DFT results

tetragonal Zr-V-Fe compound Zr₅VFe₄ (P4/mmm, #123) by r2SCAN -> volume 16.9 Å^3/atom
tetragonal Sr-La-Mg compound SrLaMg₂ (P4/mmm, #123) by r2SCAN -> volume 34.3 Å^3/atom
monoclinic potassium thallium neptunium sulfide (K₂TlNpS₄) (P2/m, #10) by r2SCAN+rVV10 -> volume 27.4 Å^3/atom
tetragonal Zr-Cu-Bi compound Zr₂CuBi₃ (P4̄m2, #115) by r2SCAN -> volume 23.9 Å^3/atom
orthorhombic copper fluoride (CuF₂) (Pbca, #61) by r2SCAN -> volume 11.0 Å^3/atom; vs measured: CuF2 (P21/c): volume 11.57 Å³/atom (diffraction)
Yb₃Ga₅O₁₂ garnet by r2SCAN -> volume 11.3 Å^3/atom
triclinic C₁₀H₇CuN₇O (P1̄, #2) by r2SCAN+rVV10 -> volume 10.5 Å^3/atom
Sr2Ni3CuSi2 (P3m1) by r2SCAN -> volume 18.6 Å^3/atom
PbIn2I2Cl2 (C2/m) by r2SCAN+rVV10 -> volume 34.8 Å^3/atom
C19H14IN (P-1) by r2SCAN+rVV10 -> volume 10.4 Å^3/atom
rhombohedral Ag₆SbBr₁₂ (R3̄, #148) by r2SCAN+rVV10 -> volume 27.7 Å^3/atom
ReGaGe (I4mm) by r2SCAN -> volume 14.4 Å^3/atom
monoclinic Ca-Ir-Zn-Ga compound CaIrZnGa (C2/m, #12) by r2SCAN -> volume 18.9 Å^3/atom
orthorhombic Sr-Mg-Zn compound SrMg₄Zn (Pmma, #51) by r2SCAN -> volume 25.5 Å^3/atom
TiRh5In4 (P4/mmm) by r2SCAN -> volume 16.1 Å^3/atom
AgZn6Ga8 (R-3) by r2SCAN -> volume 17.0 Å^3/atom
rhombohedral Pt-Ag-Au compound Pt₂AgAu (R3̄m, #166) by r2SCAN -> volume 16.2 Å^3/atom
tetragonal Co-Ni-Al compound Co₃NiAl₄ (P4/mmm, #123) by r2SCAN -> volume 11.5 Å^3/atom
monoclinic thallium lanthanum actinium telluride (Tl₃LaAc₂Te₆) (C2/m, #12) by r2SCAN+rVV10 -> volume 38.9 Å^3/atom
Zr3Ge (I-4) by r2SCAN -> volume 21.2 Å^3/atom
tetragonal niobium nickel arsenide (NbNi₉As₂) (P4/mmm, #123) by r2SCAN -> volume 11.6 Å^3/atom
rhombohedral MgSn(CO₃)₂ (R3̄, #148) by r2SCAN -> volume 11.4 Å^3/atom
monoclinic Ag-Zn-In compound Ag₆Zn₂In (C2/c, #15) by r2SCAN -> volume 17.2 Å^3/atom
tetragonal Cr-Pt-Zn compound CrPt₂Zn (I4/mmm, #139) by r2SCAN -> volume 14.3 Å^3/atom
orthorhombic Y-Rh-Pd compound Y₇Rh₂Pd₂ (Imm2, #44) by r2SCAN -> volume 25.0 Å^3/atom
cubic Ti-Fe-Co compound Ti₂FeCo (Fm3̄m, #225) by r2SCAN -> volume 13.2 Å^3/atom
RaSrCaMoO6 (F-43m) by r2SCAN -> volume 14.7 Å^3/atom
MgRh3O6 (P2/m) by r2SCAN -> volume 10.9 Å^3/atom
triclinic C₁₂H₁₁NO₇ (P1̄, #2) by r2SCAN+rVV10 -> volume 9.5 Å^3/atom
trigonal sodium strontium bismuth bromide (NaSrBiBr₆) (P3̄1c, #163) by r2SCAN+rVV10 -> volume 34.1 Å^3/atom
cubic Ni-Pd-Zn compound NiPdZn₂ (Fm3̄m, #225) by r2SCAN -> volume 12.8 Å^3/atom
trigonal sodium lithium iridium chloride (NaLiIrCl₆) (P3̄1c, #163) by r2SCAN -> volume 22.8 Å^3/atom